DFT results

Calculations on Bi2O2IBr (space group P4/nmm) with HSE06+D3 yield a calculated energy band gap of 2.41 eV. Experimentally, Bi2O2IBr (alloy, P4/nmm) has a band gap of 1.81 eV (diffuse-reflectance absorption edge). With r²SCAN, we obtain for LiBeN (space group Pnma) an E_f of -0.96 eV atom⁻¹. With PBE, we obtain for Fe3PdN (space group Pm-3m) a net magnetic moment μ of 1.65 μ_B/atom. Calculations on tetragonal Mn1 O6 Sr2 V1 (space group No. 139) with r²SCAN yield an average volume per atom of 11.5 A^3/atom. With PBE, we obtain for Sr2MgMoO6 (space group I4/m) an average volume per atom of 12.6 A^3/atom. Measurements on Sr2MgMoO6 (P-1) find a volume of 12.29 Å³/atom (diffraction). Calculations on monoclinic Ba2 Cu1 O4 Pd1 (space group No. 11) (temperature: 1600) with PET-OMat yield a mean CLTE, 300 K to 1600 K (MD, universal potential) of 23.3 ×10⁻⁶ K⁻¹ and an axial CTE anisotropy α_max − α_min (300–1600 K, universal MLIP MD) of 35.7 ×10⁻⁶ K⁻¹. Calculations on cubic Fe1 Ni1 O6 Sr2 (space group No. 225) with r²SCAN yield a max. atomic moment of 2.83 μB, a magnetization of 0.47 T, an unsigned degree of spin polarisation at E_F of 47 % and an energetic preference for ferromagnetism over the lowest-lying alternative ordering of 54 meV per magnetic atom. As measured, SrFe0.5Ni0.5O3 (alloy, Pm-3m) has a saturation moment per atom of 0.36 μB (5 K, SQUID magnetometry). Calculations on K2ReI6 (space group Fm-3m) with r²SCAN yield an average volume per atom of 40.8 A^3/atom. As measured, K2ReI6 (Pc) has a volume of 38.75 Å³/atom (295 K, diffraction). With r2SCAN+U+rVV10, we obtain for trigonal Cl20 F6 Mn12 Ni1 (space group No. 147) a calculated E_g (direct) of 2.55 eV. With r2SCAN+U, we obtain for O3-NaTiO2 (space group R-3m) a crystallographic density D_x of 3.87 g cm⁻³ and a ΔE vs. competing phases of -24 meV atom⁻¹. With PBE, we obtain for monoclinic Bi3 F13 Sr2 (space group No. 8) an E_f of -2.88 eV atom⁻¹. Calculations on TiFeH2 (space group Cmmm) with PBE yield a net magnetic moment μ of 0.00 μ_B/atom.